DFT results

SnHgK2Se4 (I-42m, #121), -1.5% biaxial strain in the (001) plane / hybrid DFT (HSE06) / lattice strain Δd/d_0 of the (001) planes 0.335 %
PdSrH2 (R-3m, #166), on the lattice of BaPdH2 / DFT (r2SCAN) / avg. NN distance r_NN 1.925 Å / average distance from the Sr site to its 6 nearest neighbors 2.718 Å
AlPtGe (F-43m, #216), on the lattice of PtAlSn / OFR2 / computed energy gap 0.00 eV
Sn2La4Ca2ON (I4/mmm, #139) / PET-OMat-S (machine-learned potential) (remark: without LO-TO splitting) / ω_max(Γ) 335 cm⁻¹
ordered Mg0.5Zn0.5O (P-4m2, #115), +2% uniaxial strain along [001] / rigid-ion Morse (force field) / mean atomic volume 11.9 Å³/atom
AlAsO4 (aluminum orthoarsenate) (Cmmm, #65) / r2SCAN0 / computed minimum vertical band gap 4.677 eV
Be2HgMgTe4 (P3m1, #156) / DFT (r2SCAN) / formation enthalpy -0.45 eV per atom
MoRbSeO6 (P312, #149) / DFT (r2SCAN) / mean atomic volume 15.8 Å³/atom
SnAg5 (P-62m, #189) / DFT (r2SCAN) / density ρ 9.983 g/cm3 / avg. NN distance r_NN 2.942 Å / lattice parameter a 5.108 Å / c-axis length 4.845 Å / average distance from the Sn site to its 12 nearest neighbors 2.959 Å
B2 ruthenium monoaluminide, -3.6% uniaxial strain along [001] / DFT (PBEsol) / in-plane ρ_0 × λ (⊥ c) 5.793 10⁻¹⁶ Ω m² / ρ_0 × λ (∥ c) 4.998 10⁻¹⁶ Ω m² / energy relative to the unstrained structure 14.06 meV atom⁻¹ / applied uniaxial stress (σ > 0 for tension) -9.763 GPa
rhombohedral lanthanum aluminum oxide (R-3c, #167), -1.6% uniaxial strain along [0001] / HISS / computed energy gap 6.09 eV; vs measured: unstrained LaAlO3 (R-3c): band gap 5.6 eV (single crystal, optical measurement)
Br4I3Cl (Imm2, #44) / rVV10 / density ρ 4.405 g/cm3 / avg. NN distance r_NN 2.689 Å / lattice parameter a 6.950 Å / unit cell dimension b 17.37 Å / c-axis length 4.595 Å / average distance between Cl and its 2 nearest neighbours 2.605 Å